With r2SCAN+U, we obtain for Fe2V3O8 (space group Cmc21) a density ρ of 4.70 g/cm³ and a signed distance to the hull of all other phases (positive above) of 32 meV atom⁻¹.
With r2SCAN+U, we obtain for CdI2-type VCl2 (space group P-3m1) a net spin moment of 0.0 μ_B/atom.
With r²SCAN, we obtain for monoclinic PRuSe (space group P21/c) a net spin moment of 0.0 μ_B/atom.
Calculations on triclinic NbO8W3 (space group P1) with r²SCAN yield a density ρ of 9.49 g/cm³, a signed distance to the hull of all other phases (positive above) of 37 meV atom⁻¹, an atomization energy per atom of 6.67 eV per atom and a DOS at the Fermi level of 0.25 per eV per atom.
With HSE06 with spin-orbit coupling, we obtain for anti-ReO3-type sodium nitride a spin–orbit lowering of the HSE06 gap E_g of 0.00 eV.
Calculations on orthorhombic BaNiO2 (space group Cmcm) with HSE yield a calculated E_gap of 2.7 eV.
With r²SCAN, we obtain for orthorhombic AlK3P2 (space group Ibam) a density ρ of 1.98 g/cm³, a signed distance to the hull of all other phases (positive above) of -13 meV atom⁻¹ and an atomization energy per atom of 2.80 eV per atom.
Calculations on Ag2S (space group P4/nmm) with r2SCAN+D4 yield a net spin moment of 0.0 μ_B/atom.
Calculations on monoclinic CuLiO4Sb (space group P2/c) with r²SCAN yield a ΔE_f of -1.4 eV per atom.
With r²SCAN, we obtain for Sr2Pt2InH2 (space group C2/c) (no spin) a V/N of 22 Å³/atom.
With r2SCAN+U, we obtain for Mg2MnO3 (space group P2/c) a ΔE_f of -2.7 eV per atom.
Calculations on monoclinic CeCuF6 (space group C2/m) with r2SCAN+rVV10 yield a ΔE_f of -3.1 eV per atom.
Calculations on tetragonal AuPtZn2 (space group I4/mmm) with GGA-PBE yield a shear elastic modulus of 35.3 GPa and a Young's modulus of 98 GPa.
With r2SCAN+U+rVV10, we obtain for monoclinic Br4CrV (space group C2/c) a largest site-resolved magnetic moment of 3.57 Bohr magnetons, a saturation magnetization of 0.00 T and a FM stabilisation energy against the most favourable competing order of -13 meV per magnetic atom.
With r²SCAN, we obtain for orthorhombic ordered Rb0.5K0.5PaSi2O7 (space group Amm2) a density ρ of 4.09 g/cm³, a signed distance to the hull of all other phases (positive above) of -9 meV atom⁻¹ and an atomization energy per atom of 6.51 eV per atom.
With r2SCAN+U, we obtain for triclinic F6GaNi (space group P-1) (element: Li) a calculated bandgap of the Li-filled structure of 5.41 eV.
When AgInTe2 (I-42d) is measured, the cohesive energy is 2.68 eV per atom (heat of atomization). When AgInTe2 (chalcopyrite, I-42d) is measured, the density is 6.08 g/cm³. Calculations on orthorhombic silver indium telluride (space group Pna21) with r2SCAN+rVV10 yield a density ρ of 5.93 g/cm³, a signed distance to the hull of all other phases (positive above) of 6 meV atom⁻¹ and an atomization energy per atom of 3.03 eV per atom.
In the lab, NpMn2 (Fd-3m) shows a volume of 15.75 Å³/atom (diffraction). Calculations on NpMn2 (space group Fd-3m) with r²SCAN yield a V/N of 17 Å³/atom.
With PBE+U, we obtain for Mn2FeCl6 (space group P42/mnm) an energy of the lowest non-altermagnetic order relative to the lowest altermagnetic order of 5.7 meV per magnetic atom, an average AM spin splitting of 0.058 eV and a maximum altermagnetic splitting ΔE_max of 0.30 eV.
Calculations on ScCoSn (space group I4/mmm) with r²SCAN yield a density ρ of 6.49 g/cm³, an atomization energy per atom of 4.44 eV per atom and a DOS at the Fermi level of 0.318 per eV per atom.
Calculations on cubic F6GaKRb2 with HSE yield a calculated minimum vertical gap between the valence and conduction bands of 8.45 eV.
With r2SCAN+rVV10, we obtain for hexagonal CoHf3Sb3Zr2 (space group P63/mcm) a signed distance to the hull of all other phases (positive above) of 65 meV atom⁻¹ and a DOS at the Fermi level of 0.55 per eV per atom.
With r²SCAN, we obtain for Sr4NI5 (space group C2/m) a density ρ of 4.43 g/cm³, a signed distance to the hull of all other phases (positive above) of 73 meV atom⁻¹ and an atomization energy per atom of 3.45 eV per atom.
Calculations on monoclinic CsFeTe2 (space group C2/m) with r2SCAN+rVV10 yield a V/N of 36 Å³/atom.